{"formula": "Pb5Ge11", "sg": "P3m1", "case": "(0001)-plane biaxial strain: +1%", "xc": "r²SCAN", "remark": "doubtful: the k-mesh, or the interpolation on it, may be too coarse", "electronic density of states near the Fermi level (within about 0.4 eV) [states/eV per atom]": 0.164}
{"formula": "Ga4AlAs2Sb3", "sg": "R3m", "xc": "PET-OMat-S (machine-learned potential)", "elastic stiffness coefficient c44 [GPa]": 27.05, "νH": 0.246, "empirical-model Hv [GPa]": 4.555, "longitudinal wave speed cL in a polycrystal [km s⁻¹]": 4.259, "transverse wave speed cT in a polycrystalline solid [km s⁻¹]": 2.472, "elastic Debye temperature θD [K]": 270.2}
{"formula": "β-Si3N4", "sg": "P63/m", "case": "pressure: 2.5 GPa", "xc": "PBEsol", "remark": "without LO-TO splitting", "highest Γ-point phonon frequency [1/cm]": 1055, "lab value": "Si3N4 (P63/m) at ambient pressure: highest zone-centre phonon 1047 cm⁻¹ (Raman)"}
{"formula": "Zn3Hg3S3TeSe2", "sg": "P31m", "case": "keeping the Cd3Hg3S3TeSe2 lattice", "xc": "HSE06", "calculated minimum direct energy gap [eV]": 0.842}
{"formula": "SnSi2C3", "sg": "Imm2", "xc": "r2SCAN+rVV10", "electronic density of states near the Fermi level (within about 0.2 eV) [states/eV per atom]": 0.255}
{"formula": "ZnSiN2", "sg": "P3m1", "case": "+0.8% [1-100] uniaxial strain", "xc": "PBEsol", "remark": "without LO-TO splitting", "highest Γ-point phonon frequency [1/cm]": 996}
{"formula": "cubic CaHfO3", "xc": "PBE", "harmonic average of the effective mass of holes over crystal directions [m_e]": 1.230}
{"formula": "Hf2ZrN2", "sg": "R-3m", "case": "(10-10)-plane biaxial strain: -1.2%", "xc": "PBE", "out-of-plane strain normal to (10-10) [%]": 0.736}
{"formula": "rutile TiO2", "sg": "P42/mnm", "xc": "B3LYP", "calculated minimum direct energy gap [eV]": 3.651, "lab value": "smallest direct gap 3.2 eV (rutile)"}
{"formula": "CsTlCl3", "sg": "Fm-3m", "xc": "PBEsol", "harmonic average of the effective mass of holes over crystal directions [m_e]": 0.576}
{"formula": "TiCo6Ge3Si3", "sg": "P3m1", "xc": "MACE-MPA-0 (machine-learned potential)", "average volume per atom [Å3/atom]": 12.5}
{"formula": "Sr4Nb2O9", "sg": "P-3m1", "xc": "SCAN", "remark": "doubtful: it includes the strain energy of another functional's geometry", "formation energy from the elements [eV per atom]": -3.10}
{"formula": "Al2Cu", "sg": "P4/mmm", "xc": "vdW-DF-C09", "average volume per atom [Å3/atom]": 16.3, "lab value": "Al2Cu (I4/mcm): volume 14.96 Å³/atom (diffraction)"}
{"formula": "ZrS2", "case": "free-standing 2D crystal, both in-plane lattice constants changed by +1.5%", "xc": "GLLB-SC", "calculated energy gap [eV]": 2.75}
{"formula": "KCrS2", "sg": "R-3m", "case": "nonmagnetic calculation", "xc": "PBE", "calculated energy gap [eV]": 0.00}
{"formula": "TiSi", "sg": "Cmmm", "case": "-2% uniaxial strain along [001]", "xc": "PBE", "electronic density of states near the Fermi level (within about 0.2 eV) [states/eV per atom]": 0.588, "average electron speed at the Fermi level [10⁵ m/s]": 4.596}
{"formula": "ScGaO3", "sg": "Pnma", "xc": "MACE-MPA-0 (machine-learned potential)", "ΔE (vs. C2/m phase) [meV per atom]": -8.18}
{"formula": "rhombohedral Sb2Se3", "sg": "R-3m", "xc": "PET-OMat-S+D3(BJ) (machine-learned potential)", "min. optical phonon freq. at Γ (imag. as negative) [1/cm]": 54.91}
{"formula": "WTaCN", "sg": "Pm", "case": "+4.5% biaxial strain in the (001) plane", "xc": "PBEsol", "average volume per atom [Å3/atom]": 11.3}
{"formula": "6H-SiC", "case": "(0001)-plane biaxial strain: +1.5%", "xc": "r²SCAN", "harmonic average of the effective mass of holes over crystal directions [m_e]": 0.484, "lab value": "SiC (6H, P63mc): hole mass 1 m_e (p-type, Hall measurements)"}
{"formula": "SiGe7", "sg": "P3m1", "xc": "GFN1-xTB (tight binding)", "elastic stiffness coefficient c44 [GPa]": 28.90}
{"formula": "Ba5FeAl8", "sg": "C2/m", "xc": "PBE", "formation energy from the elements [eV per atom]": -0.13}
{"formula": "GaVO4", "sg": "Cmmm", "xc": "PET-OMat-S (machine-learned potential)", "min. optical phonon freq. at Γ (imag. as negative) [1/cm]": -305.8}
{"formula": "Fe4MnC2As", "sg": "I4/mcm", "xc": "PBE", "largest single-site spin moment (m_max) [μB]": 1.850}
{"formula": "PtNi4CuAl6", "sg": "Pm", "xc": "PBE", "electronic density of states near the Fermi level (within about 0.4 eV) [states/eV per atom]": 0.328}
{"formula": "B2 CoFe", "sg": "Pm-3m", "xc": "LDA", "electronic density of states near the Fermi level (within about 0.2 eV) [states/eV per atom]": 0.903, "average electron speed at the Fermi level [10⁵ m/s]": 3.351, "spin polarization near the Fermi level [%]": -64.57, "largest single-site spin moment (m_max) [μB]": 2.705, "lab value": "ordered moment 2.9 μB (for Fe)"}
{"formula": "GeSi5", "sg": "P2/m", "xc": "Tersoff (force field)", "average volume per atom [Å3/atom]": 20.4}
{"formula": "HfZr2Ti2N5", "sg": "Immm", "case": "(001)-plane biaxial strain: -0.5%", "xc": "PBEsol", "average volume per atom [Å3/atom]": 10.7}
{"formula": "ScGaNb2O8", "sg": "C222", "xc": "HSE06", "calculated minimum direct energy gap [eV]": 3.332}
{"formula": "MnS", "sg": "I-4m2", "xc": "r2SCAN+rVV10", "magnetization M [μB per atom]": 0.00}
{"formula": "Hf2SSe3", "sg": "P3m1", "xc": "LDA", "formation energy from the elements [eV per atom]": -1.42}
{"formula": "wurtzite InP", "xc": "PBEsol", "B0 [GPa]": 67, "lab value": "InP (F-43m): bulk modulus 72.5 GPa"}